Simulation summary

At the r2SCAN+D3(BJ) level, SrO2 (space group Cmcm) shows a static dielectric constant ε$_{0}$ of 6.4. According to PBEsol, Na$_{2}$CuAsS$_{4}$ (space group I-42m, tetragonal) (remark: doubtful) has a static dielectric constant ε$_{0}$ of 9.8. At the r2SCAN level, Cs$_{4}$Au$_{2}$PAs (space group Amm2, orthorhombic) (remark: doubtful) shows a static dielectric constant ε$_{0}$ of 13.8. At the PBEsol level, Rb5H4Cl (space group Immm) shows a static dielectric constant ε$_{0}$ of 9.3. At the PBEsol level, ordered Hf$_{0.5}$Zr$_{0.5}$O$_{2}$ (space group P-4m2, tetragonal) (at p = 10 GPa) shows a static dielectric constant ε$_{0}$ of 32.5. When Hf0.5Zr0.5O2 (orthorhombic Pca2_1 (ferroelectric), Pca21) is measured, the static permittivity is 32 (film, 10 nm, 300 K, capacitance-electric field measurement). According to r2SCAN, α-vanadium(V) oxide (space group Pmmn, orthorhombic) (-0.5% biaxial strain parallel to (001)) has a static dielectric constant ε$_{0}$ of 15.6. In experiments on unstrained V2O5 (Pmmn), the static permittivity is 13.8. At the r2SCAN+D3(BJ) level, Ba$_{2}$GaTaO$_{6}$ (space group Fm-3m, cubic) shows a static dielectric constant ε$_{0}$ of 26.5. According to r2SCAN, Ba2AuP (space group Fm-3m) (+1.5% biaxial strain in the (111) plane) has a static dielectric constant ε$_{0}$ of 34.1. According to r2SCAN+D4, Ra$_{3}$BaO$_{4}$ (space group Cmmm, orthorhombic) (using the Ra$_{3}$SrO$_{4}$ cell parameters) has a static dielectric constant ε$_{0}$ of 62.8. At the PBEsol level, NaH$_{3}$N$_{3}$C$_{3}$O$_{3}$Cl (space group R3m, rhombohedral) (-1.5% biaxial strain parallel to (0001)) shows a static dielectric constant ε$_{0}$ of 4.2. At the r2SCAN level, RbPtO$_{6}$Cl (space group P312, trigonal) (uniaxial strain ∥ [0001]: -1%) shows a static dielectric constant ε$_{0}$ of 8.3. At the r2SCAN level, FrKF2 (space group R-3m) shows a static dielectric constant ε$_{0}$ of 7.9. According to PBEsol, Sr$_{3}$Ca$_{5}$N$_{4}$F$_{4}$ (space group Cm, monoclinic) has a static dielectric constant ε$_{0}$ of 21.9. At the r2SCAN level, aluminum tantalate (space group I4$_{1}$/a, tetragonal) shows a static dielectric constant ε$_{0}$ of 20.6. At the PBEsol level, Li₂RbF₃ (space group Immm) shows a static dielectric constant ε$_{0}$ of 8.6. At the PBEsol level, NaAgIn2S2Te2 (space group C2) (remark: doubtful) shows a static dielectric constant ε$_{0}$ of 11.4. At the PBEsol level, Cu$_{2}$InGaO$_{4}$ (space group P2/m, monoclinic) (remark: doubtful) shows a static dielectric constant ε$_{0}$ of 10.1. At the r2SCAN level, MgZn$_{3}$SSe$_{3}$ (space group Pmm2, orthorhombic) shows a static dielectric constant ε$_{0}$ of 8.6. At the PBEsol level, KF$_{3}$ (space group R-3m, rhombohedral) shows a static dielectric constant ε$_{0}$ of 7.8. According to r2SCAN, K$_{2}$LaYO$_{4}$ (space group P2/m, monoclinic) ([010], [001] shear strain component = +3.38%) has a static dielectric constant ε$_{0}$ of 16.2. According to r2SCAN+D3(BJ), Li2TiF6 (space group P-31m) has a static dielectric constant ε$_{0}$ of 9.6. According to r2SCAN, NaAuI$_{2}$ (space group P6$_{3}$/mmc, hexagonal) has a static dielectric constant ε$_{0}$ of 4.6. According to PBEsol, SrMgNBr (space group R-3m, rhombohedral) has a static dielectric constant ε$_{0}$ of 17.2. According to PBEsol, Fr2LuAgBr6 (space group Fm-3m) (-0.75% uniaxial strain along [110]) has a static dielectric constant ε$_{0}$ of 10.4. At the PBEsol level, Zn$_{2}$AlBiO$_{6}$ (space group R3, rhombohedral) (-1% biaxial strain parallel to (11-20)) (remark: doubtful) shows a static dielectric constant ε$_{0}$ of 16.3. At the r2SCAN level, TiO2 (space group Pna21) (+2% uniaxial strain along [010], other dimensions held) shows a static dielectric constant ε$_{0}$ of 7.2. As measured, unstrained TiO2 (rutile, P42/mnm) has a static permittivity of 96 (293 K, 1 kHz to 100 MHz). According to PBEsol, BeZn3Te4 (space group P-43m) (+1.5% biaxial strain in the (111) plane) has a static dielectric constant ε$_{0}$ of 11.0. According to r2SCAN+D3(BJ)-ATM, GaAlS3 (space group Cc) (+1.5% uniaxial strain along [001]) has a static dielectric constant ε$_{0}$ of 8.6. At the PBEsol level, LiLa$_{2}$AuO$_{2}$Se$_{2}$ (space group P-4m2, tetragonal) (biaxially strained by +2.4% in the (001) plane, cell otherwise fixed) (remark: doubtful) shows a static dielectric constant ε$_{0}$ of 28.1. At the PBEsol level, B$_{7}$P$_{2}$As$_{3}$Sb$_{2}$ (space group R3m, rhombohedral) (remark: doubtful) shows a static dielectric constant ε$_{0}$ of 10.6. According to PBEsol, Bi$_{2}$SO$_{6}$ (space group Ccce, orthorhombic) has a static dielectric constant ε$_{0}$ of 44.2. At the r2SCAN+D3(BJ) level, LuSb₂O₄Cl (space group P4/mmm, no. 123) (+2.4% equibiaxial strain in (100), other strain components zero) shows a static dielectric constant ε$_{0}$ of 52.3.